intermetallic TiCr2Al (Fm-3m, no. 225), double counting: fixed, bands: pbesol, kelvin: 600; PBEsol+DMFT at 600 K with a fixed double counting, paramagnetic; paramagnet's gap by DMFT: 0.0 eV; paramagnet's largest lasting local moment along one axis by DMFT: 2.50 μB; largest instantaneous local moment along one axis by DMFT: 3.04 μB
intermetallic CaLaNi10 (P6/mmm, no. 191), double counting: fixed, kelvin: 600; PBEsol+DMFT at 600 K with a fixed double counting, paramagnetic; paramagnet's gap by DMFT: 0.0 eV; mass enhancement by DMFT: 1.80; electronic heat capacity coefficient γ by DMFT, per formula unit: 80.4 mJ/(mol K²); paramagnet's largest lasting local moment along one axis by DMFT: 0.30 μB; largest instantaneous local moment along one axis by DMFT: 1.02 μB
intermetallic Ti4Mo2Fe7 (R-3m, no. 166), double counting: fixed, bands: pbesol, kelvin: 600; PBEsol+DMFT at 600 K with a fixed double counting, paramagnetic; paramagnet's gap by DMFT: 0.0 eV; mass enhancement by DMFT: 1.89; electronic heat capacity coefficient γ by DMFT, per formula unit: 115.6 mJ/(mol K²); paramagnet's largest lasting local moment along one axis by DMFT: 0.81 μB; largest instantaneous local moment along one axis by DMFT: 1.97 μB
Al2Co2CuNiZr2 (R3m, no. 160), double counting: fixed, bands: r2scan, kelvin: 600; r2SCAN+DMFT at 600 K with a fixed double counting, paramagnetic; paramagnet's gap by DMFT: 0.0 eV; mass enhancement by DMFT: 1.44; electronic heat capacity coefficient γ by DMFT, per formula unit: 29.8 mJ/(mol K²); paramagnet's largest lasting local moment along one axis by DMFT: 0.37 μB; largest instantaneous local moment along one axis by DMFT: 1.41 μB
α-CrO4Sr2 (I4/mmm, no. 139), double counting: following, bands: pbesol, kelvin: 600; PBEsol+DMFT at 600 K, paramagnetic; paramagnet's gap by DMFT: 0.0 eV; mass enhancement by DMFT: 3.48; electronic heat capacity coefficient γ by DMFT, per formula unit: 44.2 mJ/(mol K²); lasting local moment by DMFT: 1.82 μB; instantaneous local moment by DMFT: 2.31 μB; vs measured: CrO4Sr2 (I4/mmm): band gap = 0.3 eV (film, in-plane optical conductivity)
Hf3Ti2Co2Pd13 (C2/m); PBEsol+DMFT at 600 K with a fixed double counting, paramagnetic; paramagnet's gap by DMFT: 0.0 eV; mass enhancement by DMFT: 1.82; electronic heat capacity coefficient γ by DMFT, per formula unit: 45.7 mJ/(mol K²); largest instantaneous local moment along one axis by DMFT: 1.61 μB; paramagnet's largest lasting local moment along one axis by DMFT: 0.69 μB
ruthenium aluminum silicide Ru4AlSi3 (I4/mmm, no. 139); PBEsol+DMFT at 600 K with a fixed double counting, paramagnetic; paramagnet's gap by DMFT: 0.0 eV; mass enhancement by DMFT: 1.08; electronic heat capacity coefficient γ by DMFT, per formula unit: 3.8 mJ/(mol K²); largest instantaneous local moment along one axis by DMFT: 1.38 μB; paramagnet's largest lasting local moment along one axis by DMFT: 0.00 μB
intermetallic MnAl3 (I4/mmm, no. 139), double counting: fixed, bands: pbesol, kelvin: 600; PBEsol+DMFT at 600 K with a fixed double counting, paramagnetic; paramagnet's gap by DMFT: 0.0 eV; paramagnet's largest lasting local moment along one axis by DMFT: 1.84 μB; largest instantaneous local moment along one axis by DMFT: 2.50 μB; vs measured: MnAl3 (phase not stated): band gap = 0 eV (metallic, no gap)